SiAsH (P3m1, trigonal) / r2SCAN / volume: 20.6 Å³ per atom
BaSiB$_2$O$_6$ (P2$_1$/c, monoclinic) / r2SCAN / electronic permittivity by r2SCAN: 2.86
FeBe$_5$ (F$\bar{4}$3m, cubic), nonmagnetic calculation / r2SCAN / bulk modulus: 155 GPa
Sm$_2$Th$_3$O$_9$ (I$\bar{4}$m2, tetragonal) / r2SCAN / volume: 15.5 Å³ per atom
MnFe$_6$Ge$_6$ (P6/mmm, hexagonal) / PBE / formation energy: -0.10 eV per atom
Pb$_3$Bi$_2$Te$_6$ (R$\bar{3}$m, rhombohedral) / r2SCAN+rVV10 / step in the vacuum level across a free layer: 0.00 eV
FeCrBr$_4$ (Pc, monoclinic) / a test of r2SCAN+U+rVV10's magnetic order (no splitting calculated) / mean altermagnetic splitting in HSE06: 0.000 eV
spinel MgCo$_2$O$_4$ / r2SCAN / net magnetic moment: 0.00 μB per atom
Ba2EuNiTa2O9 (I4/mmm) / r2SCAN+U (remark: the magnetic order is undecided) / largest atomic moment: 6.74 μB / magnetisation: 0.00 T / size of the spin polarisation at Fermi level: 0.0 % / lead of parallel spins over the best other order: -3 meV per magnetic atom
EuRh$_4$As$_3$ (P4/mmm, tetragonal) / r2SCAN / net magnetic moment: 0.88 μB per atom
K$_3$CrS$_2$F$_4$ (P$\bar{1}$, triclinic) / r2SCAN+rVV10 / formation energy: -2.37 eV per atom
TaMn2 (P63/mmc), no spin / r2SCAN / bulk modulus: 280 GPa
Li2Ni3F12 (P-1) / r2SCAN / computed least direct gap: 1.26 eV
LiBaBi (Pnma, orthorhombic) / r2SCAN+rVV10 / density: 6.12 g/cm³ / energy above competing phases: -68 meV/atom / cohesive energy: 3.16 eV/atom
NbVB$_4$ (Immm, orthorhombic), nonmagnetic calculation / r2SCAN / formation energy: -0.73 eV per atom
LiPdPtZn (F-43m) / r2SCAN / formation energy: -0.62 eV per atom
NiFeO(AsO4) (P-1) / a test of r2SCAN+U's magnetic order (no splitting calculated) / mean altermagnetic splitting in HSE06: 0.000 eV
ThTeI2 (C2/m) / r2SCAN+D4 / density: 6.72 g/cm³ / energy above competing phases: 1 meV/atom
BaIr$_2$As$_2$ (I4/mmm, tetragonal) / r2SCAN / density: 10.37 g/cm³ / energy above competing phases: -33 meV/atom / cohesive energy: 5.16 eV/atom / states at Fermi level: 0.54 per eV per atom
Ca2YNbO6 (P21/c) / r2SCAN / formation energy: -3.39 eV per atom
Li$_2$Si$_2$O$_5$ (Ccc2, orthorhombic) / DD-r2SCANH / computed band gap: 9.69 eV
Na$_2$ReCl$_6$ (P$\bar{1}$, triclinic) / r2SCAN+rVV10 / computed least direct gap: 1.21 eV
Mn$_3$W$_2$Cl$_{12}$ (C2/m, monoclinic) / r2SCAN+U+rVV10 / density: 3.76 g/cm³ / energy above competing phases: 39 meV/atom
Ca$_2$PN$_3$ (Cmce, orthorhombic) / G0W0 with the Wannier-Mott model (from r2SCAN) (remark: with the binding by the Wannier-Mott model) / computed optical gap by G0W0 and the Bethe-Salpeter equation: 4.39 eV
SrCd$_2$Ga$_2$ (I4/mmm, tetragonal) / r2SCAN / density: 6.42 g/cm³ / energy above competing phases: -17 meV/atom / cohesive energy: 2.33 eV/atom / states at Fermi level: 0.32 per eV per atom
ScIrS$_3$ (Pnma, orthorhombic) / r2SCAN / formation energy: -1.21 eV per atom
Na$_3$Ni$_3$PtO$_8$ (C2/m, monoclinic) / r2SCAN+U (remark: the magnetic order is undecided) / largest atomic moment: 1.14 μB / magnetisation: 0.07 T / lead of parallel spins over the best other order: -1 meV per magnetic atom
Ba$_3$B$_4$O$_8$Cl$_2$ (P2/c, monoclinic) / r2SCAN+rVV10 / formation energy: -2.89 eV per atom
SrNi3O4 (Pm-3n) / PBE / net magnetic moment: 0.01 μB per atom
LiBaSb (Pnma, orthorhombic) / r2SCAN / volume: 31.1 Å³ per atom [experiment: LiBaSb (P63/mmc): volume = 31.22 Å³/atom (293 K, diffraction)]
La2Mn2Ti2O11 (Cm) / r2SCAN / volume: 11.5 Å³ per atom
chalcopyrite CuInS$_2$ (I$\bar{4}$2d, tetragonal) / r2SCAN+rVV10 / density: 4.81 g/cm³ / energy above competing phases: -33 meV/atom / cohesive energy: 3.87 eV/atom [experiment: density = 4.75 g/cm³ (chalcopyrite)]